Calculated properties

Within HSE, a Mn(Mg) center in rocksaline MgMoN2 (25% Mn) is found to have a lattice parameter along the a axis of 2.898 Å, a c of 10.59 Å, a mean dopant–neighbour distance over the 6 closest atoms of 2.220 Å and a ΔV_atom/V_atom of 1.425 %.
In2Al3As2Sb3 [Cm] was studied in r²SCAN, where its lattice parameter along the a axis equals 7.535 Å, its unit cell dimension b equals 4.351 Å and its c equals 17.89 Å.
GaMg2Y3 [C2/m, monoclinic] was studied in r²SCAN, where its lattice parameter along the a axis equals 9.086 Å, its unit cell dimension b equals 5.243 Å, its c equals 6.457 Å, its density equals 4.157 g cm⁻³, its mean nearest-neighbour distance equals 3.177 Å and its average bond length from Mg to its 14 closest atoms equals 3.425 Å.
BiAlTe3 [P21/m] was studied in HSE, where its lattice parameter along the a axis equals 8.348 Å, its unit cell dimension b equals 4.174 Å, its c equals 10.93 Å, its density equals 5.397 g cm⁻³, its mean nearest-neighbour distance equals 2.759 Å and its cell angle beta (conventional cell) equals 91.75 deg.
Si5Sn3 [I-42m, tetragonal] was studied in r²SCAN, where its lattice parameter along the a axis equals 5.866 Å and its c equals 11.72 Å.
Within r²SCAN, AlLa2Rh3 [R-3m, rhombohedral] is found to have a lattice parameter along the a axis of 5.815 Å and a c of 11.78 Å.
Within r²SCAN, substitutional vanadium on the Cu site in 2H-CuO2Sc [P6_3/mmc, hexagonal] (5.56% V) is found to have a lattice parameter along the a axis of 3.219 Å, a c of 11.36 Å, a mean dopant–neighbour distance over the 2 closest atoms of 1.828 Å and a ΔV_atom/V_atom of 0.281 %.
Within GGA-PBEsol, AuF6Sb [Immm, orthorhombic] is found to have a lattice parameter along the a axis of 6.092 Å, a unit cell dimension b of 6.094 Å, a c of 8.624 Å, a density of 4.489 g cm⁻³, a mean nearest-neighbour distance of 1.988 Å and an average bond length from Sb to its 6 closest atoms of 1.932 Å.
Within GGA-PBEsol, a (110) film of Ti3Te4 (about 7 Å thick) is found to have a lattice parameter along the a axis of 6.961 Å, a unit cell dimension b of 7.315 Å, a mean nearest-neighbour distance of 2.649 Å and an out-of-plane distance between the outermost atoms of 6.503 Å.
Within r²SCAN, an Au(Pd) center (4-fold site) in Pd2Si (palladium silicide) [P31m, trigonal] (1 in 18) is found to have a lattice parameter along the a axis of 6.507 Å, a c of 3.496 Å, a mean dopant–neighbour distance over the 4 closest atoms of 2.517 Å and a ΔV_atom/V_atom of 0.778 %.
As2GaIn [Amm2, orthorhombic] was studied in GGA-PBEsol, where its lattice parameter along the a axis equals 16.56 Å, its unit cell dimension b equals 5.494 Å, its c equals 5.563 Å, its density equals 6.581 g cm⁻³, its mean nearest-neighbour distance equals 2.626 Å and its closest atom–atom distance equals 2.499 Å.
CaCu2Zr [P4/mmm, tetragonal] was studied in r²SCAN, where its lattice parameter along the a axis equals 3.378 Å and its c equals 6.877 Å.
Within r²SCAN, Re substituting for Ti in Ti3Se4 [P63/m] (1 in 12) is found to have a lattice parameter along the a axis of 9.787 Å, a c of 3.575 Å, a mean dopant–neighbour distance over the 6 closest atoms of 2.587 Å and a ΔV_atom/V_atom of -1.428 %.
Within r²SCAN, a Si(P) center (site 1 of 2) in As3In6P2Sb [P1, triclinic] (1 in 4) is found to have a lattice parameter along the a axis of 4.302 Å, a unit cell dimension b of 7.510 Å, a c of 11.51 Å, a mean dopant–neighbour distance over the 4 closest atoms of 2.574 Å and a ΔV_atom/V_atom of 0.172 %.
A Nb(Ta) center (site 2 of 3) in Li2N5Ta3 [C2/m, monoclinic] (16.7% Nb) was studied in r²SCAN, where its lattice parameter along the a axis equals 9.827 Å, its unit cell dimension b equals 4.198 Å, its c equals 9.645 Å, its mean dopant–neighbour distance over the 6 closest atoms equals 2.175 Å and its ΔV_atom/V_atom equals 0.290 %.
Within r²SCAN, Al substituting for Hg in CdHgSTe [I212121] (1 in 8) is found to have a lattice parameter along the a axis of 6.235 Å, a unit cell dimension b of 6.261 Å, a c of 12.36 Å, a mean dopant–neighbour distance over the 4 closest atoms of 2.476 Å and a ΔV_atom/V_atom of -0.450 %.
Rh3W [I4/mmm, tetragonal] was studied in r²SCAN, where its lattice parameter along the a axis equals 3.835 Å, its c equals 15.33 Å, its density equals 14.51 g cm⁻³, its mean nearest-neighbour distance equals 2.671 Å and its closest atom–atom distance equals 2.670 Å.
Within r²SCAN, a Mn(Cr) center (site 2 of 2) in Cr4GeSe8 [R-3m, rhombohedral] (1 in 8) is found to have a lattice parameter along the a axis of 7.196 Å, a c of 19.22 Å, a mean dopant–neighbour distance over the 6 closest atoms of 2.499 Å and a ΔV_atom/V_atom of 0.507 %.
Within r²SCAN, a sheet of CdI2 is found to have a lattice parameter along the a axis of 4.301 Å and an out-of-plane distance between the outermost atoms of 3.418 Å.
Mg2N3Ta [Cmc2_1, orthorhombic] was studied in HSE, where its lattice parameter along the a axis equals 10.12 Å, its unit cell dimension b equals 5.939 Å, its c equals 5.252 Å, its density equals 5.712 g cm⁻³, its mean nearest-neighbour distance equals 1.971 Å and its closest atom–atom distance equals 1.899 Å.
Within r²SCAN, an As(Si) center in Sc4Si3 [I-43d, cubic] (1 in 12) is found to have a lattice parameter along the a axis of 8.185 Å, a mean dopant–neighbour distance over the 8 closest atoms of 2.851 Å and a ΔV_atom/V_atom of -0.133 %.
Within r²SCAN, Cu3Au-type InNi3 is found to have a lattice parameter along the a axis of 3.699 Å. In experiments on it, a = 3.75 Å (powder).
Within r²SCAN, an Y(Ca) center in Ca2CuO3 (dicalcium cuprate) [Immm, orthorhombic] (10% Y) is found to have a lattice parameter along the a axis of 3.235 Å, a unit cell dimension b of 3.788 Å, a c of 12.18 Å, a mean dopant–neighbour distance over the 7 closest atoms of 2.372 Å and a ΔV_atom/V_atom of 0.386 %.
A Na(Pd) center in pyrite-type palladium pernitride (1 in 8) was studied in r²SCAN, where its lattice parameter along the a axis equals 5.120 Å and its mean dopant–neighbour distance over the 6 closest atoms equals 2.385 Å.
A P(Se) center (site 1 of 2) in NbS3SeW [P3m1, trigonal] (12.5% P) was studied in r2SCAN+rVV10, where its lattice parameter along the a axis equals 3.288 Å, its c equals 24.90 Å, its mean dopant–neighbour distance over the 3 closest atoms equals 2.420 Å and its ΔV_atom/V_atom equals -0.101 %.
Within HSE, a Pb(Fe) center (site 2 of 2) in Fe2KRbSe4 [C2, monoclinic] (1 in 8) is found to have a lattice parameter along the a axis of 7.798 Å, a unit cell dimension b of 11.95 Å, a c of 6.086 Å, a mean dopant–neighbour distance over the 4 closest atoms of 2.706 Å and a ΔV_atom/V_atom of 4.940 %.
Within r²SCAN, a Ga(Al) center (site 1 of 2) in Al3Ni2Y [P6/mmm, hexagonal] (1 in 18) is found to have a lattice parameter along the a axis of 8.980 Å, a c of 4.037 Å, a mean dopant–neighbour distance over the 8 closest atoms of 2.608 Å and a ΔV_atom/V_atom of -0.115 %.
Within r²SCAN, AgCl6Na2Sb [R3, rhombohedral] is found to have a lattice parameter along the a axis of 6.930 Å and a c of 18.60 Å.
Within r²SCAN, Au substituting for Cu in Nb5Cu4Si4 [I4/m] (25% Au) is found to have a lattice parameter along the a axis of 10.30 Å, a c of 3.630 Å, a mean dopant–neighbour distance over the 12 closest atoms of 2.743 Å and a ΔV_atom/V_atom of 3.575 %.
Within r²SCAN, Cd3HgTe8Zn4 [R3m, rhombohedral] is found to have a lattice parameter along the a axis of 4.473 Å and a c of 88.27 Å.
Within r2SCAN+rVV10, CrF5 (chromium pentafluoride) [Pbcm, orthorhombic] (remark: doubtful) is found to have a lattice parameter along the a axis of 7.482 Å and a unit cell dimension b of 7.499 Å. Experimentally, CrF5 (Pbcm) has a = 7.829, b = 7.534, c = 5.518 Å (on the paper's own axes).
CdSe3Zn2 [Cc, monoclinic] was studied in r²SCAN, where its lattice parameter along the a axis equals 7.117 Å, its unit cell dimension b equals 12.37 Å and its c equals 7.096 Å.